Calculated properties

When HfTiVN₃ [No. 12] is calculated with RPBE, the magnetic moment is 0.2 μB/atom. When MnHg₂Ga₂ [No. 69] ((001) in-plane biaxial strain of -2.4%) is calculated with PBEsol (remark: not the ground state), the magnetic moment is 0.2 μB/atom. When MnFePd [No. 8] (with the lattice vectors of MnFeNi) is calculated with PBE, the magnetic moment is 0.0 μB/atom. We ran PBEsol on Mn₂Pd₃Ag₃ [No. 107] and found that its magnetic moment is 1.1 μB/atom. We ran LDA (VWN) on Fe₂Co₂PdNi₃ [No. 25] and found that its magnetic moment is 1.4 μB/atom. When LiScVO₄ [No. 74] is calculated with r2SCAN, the magnetic moment is 0.0 μB/atom. When rhombohedral CrBr₃ ((0001) in-plane biaxial strain of -1.5%) is calculated with vdW-DF-C09, the magnetic moment is 0.8 μB/atom. When unstrained CrBr3 (R-3) is measured, the saturation moment per atom is 0.75 μB (extrapolated to 0 K). When Fe3GaO6 [R3] (+0.5% biaxial strain in the (0001) plane) is calculated with LDA, the magnetic moment is 0.5 μB/atom. When MnTe [No. 194] (-1% axial strain in the [11-20] direction) is calculated with TPSS (remark: not the ground state), the magnetic moment is 1.9 μB/atom. We ran r2SCAN on Ru2CoNi [P2/m] (on the lattice of Fe2CoNi) and found that its magnetic moment is 0.4 μB/atom. We ran PBE on VFe [No. 65] (with the lattice vectors of MoFe) and found that its magnetic moment is 0.0 μB/atom. Experimentally, unstrained VFe (Pm-3m) has a saturation moment per atom of 0.41 μB (saturation magnetisation). We ran r2SCAN+rVV10 on FeCo₂Ni [No. 12] and found that its magnetic moment is 1.8 μB/atom. We ran PBEsol on Fe₂PdMn [No. 156] (remark: not the ground state; doubtful) and found that its magnetic moment is 0.5 μB/atom. We ran optB88-vdW on BeCu₄O₆ [No. 166] (remark: doubtful) and found that its magnetic moment is 0.0 μB/atom. When a sheet of BiVBr₆ (+2% uniaxial strain along the shortest lattice vector) is calculated with PBEsol, the magnetic moment is 0.2 μB/atom. When MnMoAs₂Cl₂ [No. 8] ((001) in-plane biaxial strain of +2.4%) is calculated with optB88-vdW, the magnetic moment is 0.3 μB/atom.